First-principles data

Calculations on CdZrF6 (Fm-3m) (compare: mixture) with PBE against the same mixture yield a ΔE_PBE vs. competing-phase mixture of -53 meV per atom.
With r2SCAN, we obtain for LiBC4N4 (P-43m) a ρ_calc of 1.22 g/cm^3, a decomposition energy (negative if stable) of 442 meV per atom and a cohesive energy (E_coh) of 5.77 eV/atom. When it is measured, the density is 1.228 g/cm³ (cubic, calculated from X-ray cell).
With PBE, we obtain for Ag2LiSb (Fm-3m) an atomic volume of 19.4 Å³/atom.
With r2SCAN, we obtain for HfHgZn (P63/mmc) a formation energy from the elements of -0.14 eV/atom.
With r2SCAN, we obtain for CuTe2Y (Pnma) a ρ_calc of 5.95 g/cm^3 and a cohesive energy (E_coh) of 4.19 eV/atom.
With r2SCAN, we obtain for Ge3N4 (P63/mmc) a net magnetization of 0.00 μB per atom.
With r2SCAN, we obtain for CuAlSe2 (P-42c) a ρ_calc of 4.78 g/cm^3, a decomposition energy (negative if stable) of 6 meV per atom and a cohesive energy (E_coh) of 3.88 eV/atom. Experimentally, CuAlSe2 (chalcopyrite, I-42d) has a density of 4.7 g/cm³.
With r²SCAN+rVV10, we obtain for skutterudite-type NiSb3 a formation energy from the elements of -0.13 eV/atom.
With r2SCAN, we obtain for Mg2Pt (P-62m) a formation energy from the elements of -0.71 eV/atom. Experimentally, Mg2Pt (I4/mcm) has a formation enthalpy of -195.6 kJ/mol, or -0.6758 eV/atom (powder, 298 K, solution calorimetry in tin).
With r2SCAN, we obtain for GaSe8Ta4 (F-43m) a ρ_calc of 8.32 g/cm^3, a decomposition energy (negative if stable) of 2 meV per atom, a cohesive energy (E_coh) of 5.10 eV/atom and a Fermi-level density of states of 0.56 per eV per atom.
Calculations on Cs2S3TeZn3 (Pna21) with HSEsol yield a net magnetization of 0.00 μB per atom.
With r2SCAN, we obtain for RhSiU (Pnma) a theoretical bandgap energy of 0.00 eV. In experiments on RhSiU (Pnma), the band gap is 0 eV (a metal, no gap).
Calculations on trititanium aluminide (Ti3Al) (Fm-3m) with LDA yield a theoretical bandgap energy of 0.00 eV. In the lab, Ti3Al (P63/mmc) shows a band gap of 0 eV (metallic, no gap).
With PBE, we obtain for CaCl4Cs2 (I4/mmm) a ρ_calc of 2.88 g/cm^3, a decomposition energy (negative if stable) of -2 meV per atom and a cohesive energy (E_coh) of 3.54 eV/atom.
Calculations on Cr7Se9Br3 (Cm) with r2SCAN yield a theoretical Eg (direct) of 0.55 eV.
With HSE06, we obtain for CaF6Po (Pmn21) an atomic volume of 13.3 Å³/atom.
Calculations on MnZr (P4/mmm) with r2SCAN yield an atomic volume of 18.9 Å³/atom.
Calculations on Ca3O7Ti2 (I4/mmm) with r2SCAN yield an atomic volume of 12.0 Å³/atom.
Calculations on NbFe3Al6 (Pmm2) with r2SCAN yield an atomic volume of 13.3 Å³/atom.
With r²SCAN+U, we obtain for BaCaFe4O7 (Cc) a net magnetization of 0.00 μB per atom.
Calculations on FeLa2O6Zn (P21/c) with r²SCAN+U yield an atomic volume of 12.1 Å³/atom.
Calculations on Mg2Na3O6Sb (C2/m) with PBE yield a net magnetization of 0.00 μB per atom.
Calculations on BaBr3Cs (Cmcm) with r²SCAN+rVV10 yield a ρ_calc of 4.06 g/cm^3, a decomposition energy (negative if stable) of 60 meV per atom and a cohesive energy (E_coh) of 3.79 eV/atom. In experiments on BaBr3Cs (phase not stated), the density is 3.8 g/cm³ (single crystal, Eu-doped).
With PBE, we obtain for potassium hexafluorophosphate (KPF6) (R-3m) an atomic volume of 14.6 Å³/atom. When KPF6 (Pa-3) is measured, the volume is 14.32 Å³/atom (diffraction).
Calculations on Mo2STe3 (P-1) with r²SCAN+D4 yield a ρ_calc of 6.80 g/cm^3, a decomposition energy (negative if stable) of 26 meV per atom and a Fermi-level density of states of 0.23 per eV per atom.
With r²SCAN+U, we obtain for Ag2F6Mn (P42/mnm) a highest magnetic moment on any atom of 2.64 μ_B, a spontaneous magnetization of 0.27 T and a lowest energy among non-FM spin configurations, referenced to FM of 1 meV per magnetic atom.
Calculations on LaMn2O6Ra (P4/mmm) with r2SCAN yield a formation energy from the elements of -2.75 eV/atom.
With r²SCAN+rVV10, we obtain for MgO6ReSc (P-1) a net magnetization of 0.00 μB per atom.
With r²SCAN+rVV10, we obtain for CrO3Ti (R3c) a ρ_calc of 4.96 g/cm^3, a decomposition energy (negative if stable) of 28 meV per atom, a cohesive energy (E_coh) of 6.28 eV/atom and a Fermi-level density of states of 0.11 per eV per atom.
With PBE, we obtain for OsSiTi (P63/mmc) an atomic volume of 14.2 Å³/atom.
With r²SCAN+rVV10, we obtain for Ag2Rb2SiTe4 (Ccce) a formation energy from the elements of -0.57 eV/atom.
Calculations on perovskite lanthanum rhodate with r²SCANh yield a formation energy from the elements of -2.44 eV/atom.